When W₃CsO₉ [P6/mmm] (+0.5% uniaxial deformation along [0001]) is calculated with PBEsol, the DOS within ~0.4 eV of E_F is 0.121 states/eV per atom, the energy relative to the unstrained structure is 0.517 meV/atom and the applied uniaxial stress (σ > 0 for tension) is 2.743 GPa.
When Ti₂HfSr₃O₉ [P3̄m1] (under biaxial strain of -1.5% in the (0001) plane) is calculated with HSE06, the calculated E_gap is 3.78 eV.
When calcite calcium carbonate is calculated with HSE06@PBE, the calculated E_gap is 7.13 eV.
We ran PBE on HfMg₄SiO₈ [C2/m] (-1% uniaxial deformation along [010]) and found that its energy relative to the unstrained structure is 0.646 meV/atom and its applied uniaxial stress (σ > 0 for tension) is -1.719 GPa.
Experiment gives CuTi (P4/nmm) a formation enthalpy of -22.25 kJ/mol (calorimetry). We ran r²SCAN on CuTi [P6̄m2] and found that its formation energy is 0.15 eV atom⁻¹.
When ordered Nb₀.₅Ta₀.₅Al₅ [R3̄] is calculated with PET-OMAD-S (machine-learned potential), the Hill shear modulus is 81.63 GPa, the E_Hill is 193.7 GPa, the elastic constant C11 is 183.0 GPa, the elastic constant C12 is 37.96 GPa, the elastic constant C13 is 65.79 GPa and the elastic constant C33 is 237.5 GPa.
We ran PBEsol on double perovskite IrCaBa₂O₆ (remark: doubtful) and found that its magnetic moment per atom is 0.25 Bohr magnetons per atom.
When unstrained Y2O3 (Ia-3) is measured, the highest zone-centre phonon is 592 cm⁻¹ (powder, Raman). We ran PBEsol on Y2O3 [C2/m] (on the lattice of La2O3) (remark: without LO-TO splitting) and found that its maximum zone-center phonon frequency (no LO-TO splitting) is 419 cm^-1.
We ran LDA on Si5Ge3 [P-43m] (remark: without LO-TO splitting) and found that its maximum zone-center phonon frequency (no LO-TO splitting) is 477 cm^-1.
We ran PET-OMat-S (machine-learned potential) on HfCo₂Si₂ [I4/mmm] (under biaxial strain of +1.2% in the (001) plane) and found that its energy relative to the unstrained structure is 3.914 meV/atom and its mean in-plane stress σ_∥ (positive = tensile) is 3.860 GPa.
We ran optB86b-vdW on ordered Sc₀.₅Al₀.₅N [P4/mmm] and found that its average volume per atom is 10.1 Å^3/atom.
We ran SevenNet-l3i5+D3(BJ) (machine-learned potential) on Sn3S5Se [P3m1] (-3% uniaxial strain along [0001]) and found that its average volume per atom is 22.7 Å^3/atom.
When InGaAl2N4 [P-6m2] (at 6 GPa) is calculated with PBEsol, the calculated E_gap is 1.46 eV.
When SnZrSr₂O₆ [P4/mmm] (at 9 GPa) is calculated with PBE, the relative volume variation is -5.253 %.
We ran PBE on NaMgNdHg [F-43m] (+2% uniaxial strain along [001]) (remark: not the ground state) and found that its DOS within ~0.2 eV of E_F is 4.745 states/eV per atom, its Fermi velocity averaged over the Fermi surface is 0.639 10⁵ m/s, its spin polarization near the Fermi level is 79.37 % and its maximum spin magnetic moment on a single atom is 3.483 Bohr magnetons.
When Nb2RuCu [P4/mmm] (-1% uniaxial strain along [001]) is calculated with r²SCAN, the lattice parameter a is 3.020 angstrom, the cell length c is 6.762 angstrom, the density is 9.435 g/cm3, the average nearest-neighbor distance is 2.722 angstrom, the minimum distance from Cu to its nearest neighbors is 2.728 angstrom and the maximum first-shell Cu–neighbour separation r_max is 3.020 angstrom.